[PBEsol+D3(BJ)] LaAgOSe in P4/nmm: calculated largest gap near E_F = 1.117 eV, calculated electronic gap between occupied and empty levels = 1.117 eV
[SCAN0] tetragonal AgHg2BSe4 in I-4, #82: calculated largest gap near E_F = 1.337 eV, calculated electronic gap between occupied and empty levels = 1.337 eV
[HSE06] α-CuInSe2, Li_In defect, site fraction 1/10: calculated largest gap near E_F = 0.884 eV, calculated electronic gap between occupied and empty levels = 0.000 eV; vs experimental value: undoped CuInSe2 (chalcopyrite, I-42d): band gap 1.01 eV (300 K)
[WC] orthorhombic KLaTi2O6 in Imm2, #44: calculated largest gap near E_F = 1.911 eV, calculated electronic gap between occupied and empty levels = 1.911 eV
[HSE06] Sb6SeTe8, two-dimensional crystal: calculated largest gap near E_F = 0.981 eV, calculated electronic gap between occupied and empty levels = 0.981 eV
[HISS] beta-GaSe in P63/mmc, #194, Te_Se defect, site fraction 1/16: calculated largest gap near E_F = 2.135 eV, calculated electronic gap between occupied and empty levels = 2.135 eV; vs experimental value: undoped GaSe (P63/mmc): band gap 2.01 eV (295 K, photoluminescence peak)
[HSE06] rhombohedral AgNO3 in R-3c, #167: calculated largest gap near E_F = 3.372 eV, calculated electronic gap between occupied and empty levels = 3.372 eV
[LMBJ] monoclinic Mg4CdZnO6 in C2/m, #12, Cd_Zn× defect, 48 atoms/cell: calculated largest gap near E_F = 4.495 eV, calculated electronic gap between occupied and empty levels = 4.495 eV
[r2SCAN] orthorhombic InGa3Al2N6 in C222, #21, Mg_Al defect, site fraction 1/4: calculated largest gap near E_F = 2.198 eV, calculated electronic gap between occupied and empty levels = 0.000 eV
[LC-ωPBE] orthorhombic GdInO3, V_Gd× defect, 40 atoms/cell (remark: doubtful): calculated largest gap near E_F = 5.382 eV, calculated electronic gap between occupied and empty levels = 5.382 eV, largest local magnetic moment (spin contribution) = 6.910 μB
[HSE06+D3] epsilon-InSe: calculated largest gap near E_F = 1.220 eV, calculated electronic gap between occupied and empty levels = 1.220 eV; vs experimental value: band gap 1.31 eV (4 K, near-band-edge photoluminescence peak)
[r2SCAN0] KLa2TaO6 in C2/m, Cl substituting for O (site 1 of 4), 1 in 24: calculated largest gap near E_F = 3.954 eV, calculated electronic gap between occupied and empty levels = 2.110 eV, net magnetic moment of the simulation cell (spin only) = 1 μB, largest local magnetic moment (spin contribution) = 0.050 μB
[r2SCAN] monoclinic MgCd2Se3 in Cm, #8, Mg_i× defect, 24 atoms/cell: calculated largest gap near E_F = 0.928 eV, calculated electronic gap between occupied and empty levels = 0.333 eV
[DD-PBE0] Ga5AlN6 in C222: calculated largest gap near E_F = 3.651 eV, calculated electronic gap between occupied and empty levels = 3.651 eV
[r2SCAN0] In5Ga2N7 in I-4m2: calculated largest gap near E_F = 1.840 eV, calculated electronic gap between occupied and empty levels = 1.840 eV
[HSE06] trigonal CsRbCd2Sb2 in P-3m1, #164, Ge_Sb defect, site fraction 1/8 (remark: doubtful: the run may have ended in a false, metastable or unconverged electronic or spin state): calculated largest gap near E_F = 0.495 eV, calculated electronic gap between occupied and empty levels = 0.000 eV, net magnetic moment of the simulation cell (spin only) = 0.000 μB, largest local magnetic moment (spin contribution) = 0.000 μB
[HSE06] tetragonal Hf2N2O in I4/mmm, #139, P_N defect, site fraction 1/10: calculated largest gap near E_F = 2.365 eV, calculated electronic gap between occupied and empty levels = 2.365 eV
[PBEsol] triclinic TaNb3O10 in P1, #1 (remark: doubtful: it relaxed to a cell whose proportions differ from the given one's by over 8%): calculated largest gap near E_F = 2.159 eV, calculated electronic gap between occupied and empty levels = 2.159 eV
[DD-r2SCANH] orthorhombic SrAl2Te4 in Cccm, #66: calculated largest gap near E_F = 2.745 eV, calculated electronic gap between occupied and empty levels = 2.745 eV
[r2SCAN] Cs4Rb2SbBi in P-6m2, K substituting for Cs (next to 1 Bi, 4 Cs, 3 Rb and 3 Sb), 1 in 16: calculated largest gap near E_F = 0.300 eV, calculated electronic gap between occupied and empty levels = 0.300 eV
[PBEsol] triclinic AuSiAs in P1, #1, Bi_Si defect (site 2 of 2), site fraction 1/12: calculated largest gap near E_F = 0.240 eV, calculated electronic gap between occupied and empty levels = 0.000 eV
[B3PW91] hexagonal KCuSe in P63/mmc, #194: calculated largest gap near E_F = 1.674 eV, calculated electronic gap between occupied and empty levels = 1.674 eV
[HSE06+D3(BJ)] monoclinic HfSn3S8 in Pm, #6, Nb_Sn defect (site 2 of 3), site fraction 1/6 (remark: doubtful: a missing or small moment may come from starting with too little spin, or none): calculated largest gap near E_F = 0.328 eV, calculated electronic gap between occupied and empty levels = 0.000 eV, net magnetic moment of the simulation cell (spin only) = 0.000 μB, largest local magnetic moment (spin contribution) = 0.000 μB
[r2SCAN+rVV10] orthorhombic BaCaMnTe3 in Cmcm, #63, Sb_Te defect (6-fold site), site fraction 1/18 (remark: not the ground state): calculated largest gap near E_F = 0.820 eV, calculated electronic gap between occupied and empty levels = 0.000 eV